Computed values

DFT-PBEsol gives Cs2PdI6 (Fm-3m) a cell length a of 11.15 Å. In the lab, it shows a = 11.332 Å (single crystal, single-crystal X-ray diffraction).
DFT-PBEsol predicts that C substituting for P (next to 3 Al and 1 Ga) in Ga3Al3P2N4 (Cm) (1 in 6) has a cell length a of 5.772 Å, a cell parameter along the b axis of 10.10 Å, a c of 5.379 Å, an average distance from the impurity site to the 4 nearest atoms of 2.019 Å and a relative change in volume per atom of -2.605 %.
DFT-PBEsol predicts that the Al(Mg) defect in Sn2CdMgO6 (R3, no. 146) (1 in 4) has a cell length a of 5.410 Å, a c of 14.26 Å, an average distance from the impurity site to the 6 nearest atoms of 1.998 Å and a relative change in volume per atom of -0.696 %.
DFT-PBEsol gives In2CuAgPd4 (Pm, no. 6) a cell length a of 5.535 Å, a cell parameter along the b axis of 4.576 Å, a c of 5.659 Å, a ρ_calc of 10.99 g cm⁻³, a nearest-neighbor distance averaged over all atoms of 2.734 Å and an average distance d_avg from Pd to the 12 nearest atoms of 2.804 Å.
DFT-PBEsol predicts that the Si(Ga) defect (next to 6 Ga, 2 Hf and 4 Ti) in ordered Hf0.5Ti0.5Ga2 (I-4m2, no. 119) (1 in 16) has a cell length a of 3.932 Å, a c of 24.79 Å, an average distance from the impurity site to the 12 nearest atoms of 2.830 Å and a relative change in volume per atom of -0.391 %.
DFT-PBEsol predicts that A15 AuZr3 has a cell length a of 5.450 Å, a ρ_calc of 9.655 g cm⁻³, a nearest-neighbor distance averaged over all atoms of 2.805 Å and an average distance d_avg from Zr to the 14 nearest atoms of 3.167 Å. Experimentally, it has a = 5.482 Å (A15).
DFT-PBE gives GaAlNP (Pm, no. 6) a cell length a of 6.111 Å, a cell parameter along the b axis of 3.513 Å, a c of 17.59 Å and a lattice angle β of the conventional cell of 90.03 deg.
DFT-PBEsol predicts that Mg2CdZn3Te6 (P3m1) has a cell length a of 4.419 Å and a c of 21.83 Å.
r2SCAN+D3(BJ) gives alpha-SnO a cell length a of 3.795 Å and a c of 4.787 Å. As measured, it has a = 3.804, c = 4.826 Å (tetragonal PbO (B10) type).
DFT-PBEsol predicts that Si2CO6 (C2, no. 5) has a cell length a of 7.565 Å, a cell parameter along the b axis of 4.836 Å and a c of 5.086 Å.
DFT-PBEsol gives the Au(Cd) defect in HgCdSSe (R3m, no. 160) (1 in 7) a cell length a of 4.214 Å, a c of 20.76 Å, an average distance from the impurity site to the 4 nearest atoms of 2.516 Å and a relative change in volume per atom of -0.942 %.
DFT-PBEsol predicts that the Ga(Zn) defect (site 1 of 2) in Zn2CdSe3 (P63mc, no. 186) (1 in 12) has a cell length a of 4.091 Å, a c of 20.30 Å, an average distance from the impurity site to the 4 nearest atoms of 2.513 Å and a relative change in volume per atom of 1.347 %.